DFT (PBE) gives CdCu5O6 [P3m1] (at 8 GPa) a mean density of states in a window of roughly ±0.4 eV centred on EF of 0.943 states/eV per atom, a degree of spin polarisation around EF of -6.21 % and a maximum site-projected spin moment of 0.276 μ_B.
rSCAN predicts that Ni has a mean density of states in a window of roughly ±0.2 eV centred on EF of 1.386 states/eV per atom, an avg. Fermi velocity vF of 3.300 10⁵ m/s, a degree of spin polarisation around EF of -79.82 % and a maximum site-projected spin moment of 0.755 μ_B. As measured, it has an ordered moment of 0.62 μB (for Ni, neutron scattering).
rev-vdW-DF2 gives B6N5P [Cm] (-0.8% biaxial strain in the (001) plane) a V/N of 10.8 Å^3/atom.
PBE0@PBE gives rock-salt SrSe [Fm-3m] a calculated direct band gap of 4.508 eV. In the lab, it shows a smallest direct gap of 4.47 eV (NaCl type, single crystal, 2 K, direct gap at X point).
DFT (PBE) gives ordered Ba0.5Sr0.5ZrO3 [P4/mmm] (ordered, space group P4/mmm, 67% unlike pairs) (remark: doubtful: the cells may differ in a second way, such as a distortion that only some of them made, so their differences needn't come from the stated change) a V/N of 14.9 Å^3/atom.
DFT (PBE) predicts that Na2O [Pnma] (uniaxial [100] strain of +1%) has a lattice parameter a of 6.188 angstrom, a lattice constant b of 3.748 angstrom, a c of 7.124 angstrom, a ρ_calc of 2.492 g/cm3, an average nearest-neighbor distance of 2.372 angstrom and a minimum first-shell distance around Na of 2.364 angstrom. As measured, unstrained Na2O (Fm-3m) has a density of 2.36 g/cm³.
DFT (PBE) gives V3Mn2SbAs3 [P2/m] a V/N of 16.3 Å^3/atom.
PET-OMat-S (machine-learned potential) gives Ti3Pd3GeSi2 [P-62m] a formation energy from the elements of -0.75 eV per atom.